Simulation summary

Task: estimate the PBEsol result for SrLaVO4 (No. 107).
Answer: electronic density of states near the Fermi level (within about 0.4 eV) 0.330 states/eV per atom, spin polarization near the Fermi level 57.33 %, shear modulus (VRH average) 77.16 GPa, VRH-averaged elastic modulus E 198.7 GPa, highest spin moment of any atom 1.291 μB and relative energy vs. the Cmmm polymorph -4.95 meV atom⁻¹

Experiment gives C6H4Br2O2Se (Pc) at ambient pressure a volume of 13.96 Å³/atom (120 K, diffraction).
Task: estimate the r²SCAN+D3(BJ)-ATM result for C6H4Br2O2Se (Pc) (at 1 GPa).
Answer: cell volume per atom 13.0 Å³ per atom

Q: What does rev-vdW-DF2 give for WTiSSe3 (No. 12) (at 1 GPa)?
A: The cell volume per atom is 20.1 Å³ per atom.

Q: What does r2SCAN give for Pb6GeSi5 (No. 156)?
A: The mass per unit volume is 6.723 g cm⁻³, the average nearest-neighbor distance is 2.599 Å, the cell length a is 4.311 Å, the lattice constant c is 22.35 Å and the average distance from the Pb site to its 4 nearest neighbors is 2.806 Å.

Task: estimate the r2SCAN result for Cd2SnGeP3As (No. 8).
Answer: cell volume per atom 24.6 Å³ per atom

Q: What does rev-vdW-DF2 give for Y3PSb2 (No. 164)?
A: The electronic density of states near the Fermi level (within about 0.2 eV) is 0.170 states/eV per atom.

Q: What does HSE06 give for MgLuCu2 (No. 225)?
A: The computed VBM–CBM gap is 0.00 eV.

Task: estimate the SCC-DFTB+LJ (tight binding) result for C32H34N2O2S2 (P-1).
Answer: computed Eg^dir 1.291 eV

Q: What does revPBE0 give for C14H10P4 (No. 2)?
A: The computed Eg^dir is 3.613 eV.

Measurements on YB6 (Pm-3m) find a Young's modulus of 383 GPa.
Q: What does HSE06 give for YB6 (yttrium hexaboride) (No. 221)?
A: The electronic density of states near the Fermi level (within about 0.4 eV) is 0.109 states/eV per atom, the shear modulus (VRH average) is 89.42 GPa, the VRH-averaged elastic modulus E is 230.3 GPa, the C11 is 482.9 GPa, the C12 is 29.76 GPa and the C13 is 29.01 GPa.

Task: estimate the HSE06 result for Ti8Ir3Ag (P4/mmm).
Answer: electronic density of states near the Fermi level (within about 0.4 eV) 0.343 states/eV per atom

Task: estimate the r2SCAN result for LaScPd2InGa (No. 11).
Answer: electronic density of states near the Fermi level (within about 0.4 eV) 0.576 states/eV per atom and energy relative to the ordered P2/m structure -11.24 meV atom⁻¹

Task: estimate the HSE06 result for CaSnCl6 (No. 149).
Answer: computed Eg^dir 3.955 eV

Task: estimate the r2SCAN result for Sr2Pt3LiSb4 (P-4m2).
Answer: cell volume per atom 23.6 Å³ per atom

Task: estimate the HSE06 result for Ba2Cu2AsSbF2 (P4mm).
Answer: electronic density of states near the Fermi level (within about 0.2 eV) 0.244 states/eV per atom

Q: What does PBEsol+DMFT give for Ti2ZrMoSe8 (No. 12)?
A: The largest screened d-shell local moment in the paramagnetic phase is 1.181 μB and the largest instantaneous d-shell moment m_inst is 2.101 μB.

Task: estimate the PBEsol+DMFT result for MnPdPtO6 (No. 163).
Answer: largest screened d-shell local moment in the paramagnetic phase 2.975 μB and largest instantaneous d-shell moment m_inst 3.165 μB

Q: What does PBEsol give for Mn3Pd4In (No. 139) (remark: not the ground state)?
A: The electronic density of states near the Fermi level (within about 0.2 eV) is 0.498 states/eV per atom, the spin polarization near the Fermi level is -37.11 % and the highest spin moment of any atom is 3.883 μB.

Task: estimate the SG4 result for Rh2Pd3 (No. 166) (at 4 GPa).
Answer: cell volume per atom 13.9 Å³ per atom

Q: What does PBEsol give for MoCo3Si2 (No. 123)?
A: The shear sound speed (polycrystalline) is 3.702 km s⁻¹ and the Debye characteristic temperature from elastic data is 553.2 K.

Q: What does r2SCAN give for SrMgO4 (No. 5) (+1.5% biaxial strain in the (100) plane)?
A: The me* is 1.46 m0.

Task: estimate the HSE12s result for Hf6C (P-31m).
Answer: cell volume per atom 20.5 Å³ per atom

Task: estimate the PET-OMat-S (machine-learned potential) result for PtAg3 (No. 139) (remark: without LO-TO splitting).
Answer: maximum zone-center phonon frequency (no LO-TO splitting) 172 cm-1

Q: What does vdW-DF give for La4PtSe3 (No. 65) (+0.5% uniaxial strain along [010])?
A: The electronic density of states near the Fermi level (within about 0.2 eV) is 0.734 states/eV per atom.

Task: estimate the LDA result for SrAgAs (No. 109) (remark: doubtful: it includes the strain energy of another functional's geometry).
Answer: relative energy vs. the P-6m2 polymorph 20.91 meV atom⁻¹

Task: estimate the r2SCAN result for CoAu7 (I4/mmm) (remark: not the ground state).
Answer: computed VBM–CBM gap 0.00 eV

Task: estimate the r2SCAN result for K2FeRuO6 (No. 160) (-0.5% uniaxial strain along [0001]).
Answer: cell length a 5.224 Å, lattice constant c 17.15 Å, mass per unit volume 4.069 g cm⁻³, average nearest-neighbor distance 2.066 Å, distance from iron to the closest atom in its first coordination shell 1.877 Å and maximum distance from Fe to its first-shell neighbors 1.880 Å

Q: What does PBEsol give for Zr2Pt2GaBi (No. 122) (-1% biaxial strain in the (110) plane)?
A: The cell volume per atom is 20.7 Å³ per atom.

Q: What does r2SCAN give for PdPt4Ni3 (No. 139)?
A: The cell volume per atom is 13.7 Å³ per atom.

Experimentally, unstrained Ag2GeS3 (Cmc21) has a volume of 22.06 Å³/atom (diffraction).
Q: What does r2SCAN give for Ag2GeS3 (No. 9) (-1.5% biaxial strain in the (001) plane)?
A: The cell volume per atom is 21.8 Å³ per atom.

Task: estimate the HSE06@PBE result for Ag2ZnO4 (I41/a).
Answer: computed Eg^dir 2.250 eV

Task: estimate the PBEsol result for Zr4FeNi (No. 97).
Answer: C33 149.7 GPa, C44 24.83 GPa and VRH Poisson's ratio 0.407